Calculated properties

## rhombohedral tantalum antimonide (Ta<sub>3</sub>Sb<sub>2</sub>) (space group R-3m, rhombohedral), cell parameters taken from V<sub>3</sub>Sb<sub>2</sub>
DFT (r2SCAN) results
density of states within about 0.2 eV of the Fermi level: 0.572 states/eV per atom

## hexagonal molybdenum niobium selenide (Mo<sub>3</sub>NbSe<sub>8</sub>) (space group P-6m2, hexagonal)
r²SCAN+D3(BJ) results
formation energy: -0.8 eV/atom

## BaMgAuSi2 (space group I-4m2)
hybrid DFT (HSE06) results
volume: 22 Å³/atom

## SC16 gallium arsenide, (001) in-plane biaxial strain of +1.6%
GAM results
volume: 24 Å³/atom
experiment: unstrained GaAs (F-43m): volume = 22.59 Å³/atom (diffraction)

## tetragonal AgZnSbO<sub>4</sub> (space group I-4, tetragonal)
SevenNet-0 (machine-learned potential) results
lowest optical phonon at the zone centre (negative if imaginary): 51.22 cm⁻¹

## Ca2TiRh3 (space group R-3m), +3.6% biaxial strain in the (11-20) plane
DFT (r2SCAN) results
lattice constant a: 5.815 Å
lattice constant c: 12.10 Å
density: 6.348 g/cm³
mean distance to the nearest neighbour: 2.732 Å
shortest distance from Rh to its first shell of neighbours: 2.591 Å
longest distance from Rh to its first shell of neighbours: 3.293 Å

## alamosite (lead metasilicate)
DFT (r2SCAN) results
theoretical smallest direct gap: 3.579 eV

## tetragonal Ba-Mg-In compound BaMgIn<sub>3</sub> (space group I-4m2, tetragonal), -0.75% uniaxial strain parallel to [100]
DFT (r2SCAN) results
volume: 29 Å³/atom

## monoclinic CrIBr<sub>2</sub> (space group C2, monoclinic), FM
r²SCAN+rVV10 results
volume: 30 Å³/atom

## wurtz-kesterite Ag<sub>2</sub>ZnSiS<sub>4</sub>
hybrid DFT (HSE06) results
theoretical band gap: 3.0 eV
experiment: optical gap = 3.28 eV (at an unstated temperature, by diffuse reflectance spectroscopy)

## orthorhombic silver iron gallium telluride (AgFe<sub>2</sub>GaTe<sub>4</sub>) (space group Fmm2, orthorhombic)
BEEF-vdW results
remark: not the ground state
density of states within about 0.4 eV of the Fermi level: 0.874 states/eV per atom
spin polarisation near the Fermi level: -44.40 %
largest spin moment on one atom: 2.863 μB

## BaB6 (space group Pm-3m)
DFT (r2SCAN) results
lattice constant a: 4.268 Å
density: 4.318 g/cm³
mean distance to the nearest neighbour: 1.954 Å
experiment: a = 4.268 Å (diffraction), density = 4.25 g/cm³ (X-ray density)

## CS2 (space group Pa-3), at 1.5 GPa
r²SCAN+D3(BJ) results
enthalpy relative to the Pnma structure: 6.88 meV/atom

## CuAgP2O4 (space group P1)
DFT (r2SCAN) results
mean electron effective mass: 1.61 m_e

## As3Te2S2 (space group C2/m)
PET-MAD-S 1.6 (machine-learned potential) results
shear modulus (Hill average): 8.09 GPa
Young's modulus (Hill average): 21.33 GPa
Poisson's ratio (Hill average): 0.319
longitudinal speed of sound in a polycrystal: 2.483 km/s
transverse speed of sound in a polycrystal: 1.281 km/s
elastic Debye temperature: 143.8 K

## monoclinic tin lead magnesium selenide (Sn<sub>4</sub>PbMgSe<sub>6</sub>) (space group C2/m, monoclinic)
DFT (r2SCAN) results
mean electron effective mass: 0.19 m_e

## Nb2MoRu (space group P4/mmm), on the lattice of Nb2MoCo
SCAN+rVV10 results
remark: doubtful
mean Fermi velocity: 3.886 10⁵ m/s

## tetragonal Li-Mn-Bi compound LiMnBi (space group P4/nmm, tetragonal)
MACE-MPA-0 (machine-learned potential) results
remark: not the ground state
elastic constant C44: 3.00 GPa
Poisson's ratio (Hill average): 0.399
longitudinal speed of sound in a polycrystal: 2.283 km/s
transverse speed of sound in a polycrystal: 0.937 km/s
elastic Debye temperature: 109.4 K

## orthorhombic CH<sub>3</sub>Cl<sub>3</sub>Sn (space group Pnma, orthorhombic), at a pressure of 3 GPa
HSE06+D3 results
lattice constant a: 6.028 Å
lattice constant b: 8.956 Å
lattice constant c: 9.792 Å
density: 3.017 g/cm³
mean distance to the nearest neighbour: 1.676 Å
shortest distance from H to its first shell of neighbours: 1.084 Å
experiment: CH3Cl3Sn (Pnma): a = 6.411, b = 9.564, c = 10.637 Å (293 K, diffraction, on the paper's own axes)

## monoclinic sodium gallium bromide (Na<sub>4</sub>GaBr<sub>5</sub>) (space group C2/m, monoclinic), cell parameters taken from Na<sub>4</sub>GaI<sub>5</sub>
hybrid DFT (HSE06) results
theoretical smallest direct gap: 4.473 eV

## orthorhombic nickel cobalt germanide (NiCo<sub>2</sub>Ge<sub>2</sub>) (space group Pmma, orthorhombic)
DFT (r2SCAN) results
remark: doubtful: it includes the strain energy of another functional's geometry
formation energy: -0.1 eV/atom

## trigonal WNbSi<sub>4</sub>C<sub>6</sub> (space group P3m1, trigonal)
DFT (r2SCAN) results
density of states within about 0.4 eV of the Fermi level: 0.303 states/eV per atom

## Ti6PdSe2 (space group P-62m)
PET-OMat-S (machine-learned potential) results
bulk modulus: 131 GPa

## rhombohedral CaGeC<sub>2</sub>O<sub>6</sub> (space group R-3, rhombohedral)
DFT (r2SCAN) results
mean electron effective mass: 1.10 m_e

## α-NbPt<sub>3</sub>, (001) in-plane biaxial strain of -1%
PET-OMAD-S (machine-learned potential) results
energy relative to the unstrained cell: 4.521 meV/atom
mean in-plane stress, positive in tension: -4.885 GPa

## monoclinic strontium ruthenium cobalt oxide (Sr<sub>2</sub>RuCoO<sub>6</sub>) (space group C2/m, monoclinic)
DFT (PBEsol) results
lattice constant a: 9.384 Å
lattice constant b: 5.383 Å
lattice constant c: 5.481 Å
density: 6.370 g/cm³
mean distance to the nearest neighbour: 2.023 Å
β of the conventional cell: 125.7 °

## Sr5SSe4 (space group Immm)
SevenNet-0 (machine-learned potential) results
formation energy: -2.1 eV/atom

## Hf2TiRu (space group P4/mmm)
DFT (r2SCAN) results
formation energy: -0.4 eV/atom

## orthorhombic carbon ditelluride (CTe<sub>2</sub>) (space group Cmce, orthorhombic), at a pressure of 0.5 GPa
HSE06+D3 results
theoretical band gap: 1.0 eV

## tetragonal V-Mn-Al compound VMnAl<sub>2</sub> (space group P4/mmm, tetragonal)
DFT (LDA) results
net magnetic moment: 0.5 μB/atom

## cubic V-Mn-Co compound V<sub>6</sub>MnCo (space group Pm-3, cubic)
rev-vdW-DF2 results
density of states within about 0.2 eV of the Fermi level: 0.962 states/eV per atom

## orthorhombic Sc<sub>4</sub>Te<sub>3</sub>Se (space group Cmmm, orthorhombic), -1.2% uniaxial strain parallel to [100]
DFT (r2SCAN) results
density of states within about 0.2 eV of the Fermi level: 0.614 states/eV per atom
energy relative to the unstrained cell: 0.718 meV/atom
uniaxial stress, positive in tension: -0.834 GPa